Calculated properties

* orthorhombic La₂MgGe₃Si₃ (Amm2, No. 38): revPBE atomic volume 22.9 Å³/atom
* Ag5FBr4 (I4/mmm): PBEsol atomic volume 22.6 Å³/atom
* rocksalt ScS: MACE-MPA-0 (machine-learned potential) atomic volume 17.6 Å³/atom; vs experiment: volume 17.23 Å³/atom (diffraction)
* monoclinic RuIrCo₂ (C2/m, No. 12), ε_[010] = -0.8%, uniaxial: PBE atomic volume 12.6 Å³/atom